Compound; Space group; System; expt.; Theory; Remark; Result
Al4In2N5As; P3m1; neutral missing In atom (VIn) (site 1 of 2), 48-atom cell, μi = μi(pure element); -; DFT-PBEsol; doubtful; E_f 3.39 eV
ordered W0.2Mo0.8N; P-6m2; neutral missing N atom (VN) (site 2 of 3), 40-atom cell, μi = μi(pure element); -; optB88-vdW; doubtful: it includes the strain energy of another functional's geometry; E_f 0.74 eV
PtCo2Te6; P-31m; (10-10) face, d_slab = 11.6 Å; -; DFT-r2SCAN; -; electronic density of states near the Fermi level (within about 0.2 eV) 0.556 states/eV per atom
Al8Cu2MoW; P312; Zn-for-Al substitution (ZnAl) (next to 6 Al, 3 Cu and 3 W), 1/24 substitution; -; DFT-HSE06; -; substitutional energy 0.48 eV
Sn2GaAu2; Cmc21; (010) face, d_slab = 19.4 Å; -; DFT-r2SCAN; -; work function φ 4.32 eV
PtNb4; C2/m; (100) face, d_slab = 13.2 Å; -; DFT-r2SCAN; -; work function φ 3.59 eV
Mn2TiSb; Fm-3m; (110) face, d_slab = 8.5 Å; -; DFT-r2SCAN; doubtful; work function φ 4.27 eV
Ga3V2Si; Fdd2; -; -; DFT-PBEsol; -; electronic density of states near the Fermi level (within about 0.4 eV) 0.714 states/eV per atom
ordered Mg1.75Cd0.25Rh; C2; middle pair; -; DFT-PBEsol; -; "electronic density of states near the Fermi level (within about 0.4 eV) 0.446 states/eV per atom; pair interaction energy (negative = attractive) 0.013 eV"
Mg5Zn2In; Fmmm; neutral Zn-on-In antisite, 32-atom cell; -; DFT-r2SCAN; -; "mean radial displacement of the defect's first coordination shell (positive outward) -0.087 angstrom; maximum change in position of a host atom 0.122 angstrom"
HgTl2GeTe4; I-42m; -; volume 30.85 Å³/atom (175 K, diffraction); DFT-HSE06; -; cell volume per atom 32.9 Å³ per atom
ZnCa; R-3m; (11-20) face, d_slab = 10.9 Å; -; DFT-HSE06; -; electronic density of states near the Fermi level (within about 0.2 eV) 0.804 states/eV per atom